hexagonal ordered Na1.5Li1.5Bi (P-6m2) | GGA-PBE | V/N: 27 Å^3/atom
tetragonal As2S2Se (I41md) | PBEsol+D3 (remark: doubtful: it relaxed to a cell whose proportions differ from the given one's by over 8%) | V/N: 25 Å^3/atom
InGaAs2 (Pmc21) | PBE+D3 | V/N: 26 Å^3/atom
hexagonal S2W (P63/mmc) | PET-OMAD-S+D3(BJ) (machine-learned potential) | V/N: 17 Å^3/atom [observed: volume = 17.68 Å³/atom (diffraction)]
trigonal C2SiV (P3m1) | GGA-PBEsol | V/N: 11 Å^3/atom
rhombohedral ordered Mg0.375Hg0.125Zn0.5S (R3m) | PET-OMAD-S (machine-learned potential) | V/N: 21 Å^3/atom
Fe (Fm-3m) | MACE-MPA-0 (machine-learned potential) | V/N: 10 Å^3/atom [observed: volume = 11.58 Å³/atom (diffraction)]
monoclinic Ag6AsPS8 (Pm) | MACE-MPA-0 (machine-learned potential) | V/N: 23 Å^3/atom